First-principles data

According to PET-OMAD-S (machine-learned potential), SrPbTi₂O₆ (strontium lead titanium oxide) (P4/mmm) (ordered, space group P4/mmm, 33% unlike pairs) has an atomic volume of 11.9 Å^3/atom.

According to LDA, In₂CuGeO₆ (P6̄m2) (ε_biax = -1.5% in the (112̄0) plane) has an atomic volume of 11.5 Å^3/atom.

According to PBEsol, the Fe-Co-Pt compound Fe₂Co₃Pt₃ (P4mm) has an atomic volume of 12.5 Å^3/atom.

According to PBE, ordered Si₀.₁₂₅Ge₀.₈₇₅ (Pmm2) has an atomic volume of 23.5 Å^3/atom.

According to PET-OMat-S+D3(BJ) (machine-learned potential), SnO₂ (tin oxide) (P3̄m1) has an atomic volume of 13.7 Å^3/atom. When SnO2 (P42/mnm) is measured, the volume is 11.91 Å³/atom (diffraction).

At the PBE level, BaReO₃ (barium rhenium oxide) (Pm3̄m) (ε_biax = +1.5% in the (111) plane) shows an atomic volume of 13.5 Å^3/atom.

According to PET-MAD-S 1.6 (machine-learned potential), NbW₂GeSi₅ (I4mm) has an atomic volume of 14.0 Å^3/atom.

At the revTPSS level, BeBi3PS4 (P-43m) shows an atomic volume of 24.4 Å^3/atom.